formula; symmetry; system; lab value; theory; calculated band-gap energy [eV]
Mg2O3Zn; P-3m1; uniaxially strained by +1.6% along [1-100], zero transverse strain; -; r2SCAN; 3.75
Si4TiV; P2_1/m; -; -; LDA; 0.00
TaVS5; Pm; -; -; HSE06; 0.00
BrKO3; R3m; +1.6% [1-100] uniaxial strain; -; PBE0@PBE; 6.29
SiS2; P21/c; +0.5% biaxial strain in the (100) plane; -; B3LYP; 4.46
MoO6Te; P4/mmm; at 6 GPa; -; PBEsol; 0.00
Be4La2O10ScY; P1; -; -; HSE06; 6.05
MoSSe; Cm; -3.6% biaxial strain in the (100) plane; MoSSe (P3m1): optical gap = 1.68 eV (film, 1 layer, photoluminescence); PBE+D3(BJ); 0.86
MnBi2Se2Te2; -; sheet; -; vdW-DF2; 0.50
YCu4In; F-43m; -; -; PW91; 0.00
TiSn3S7Se; P3m1; -4.5% uniaxial strain along [11-20]; -; rev-vdW-DF2; 0.00
V2O5; P2/m; at 5 GPa; V2O5 (Pmmn) at ambient pressure: band gap = 2.1 eV; PBE; 1.55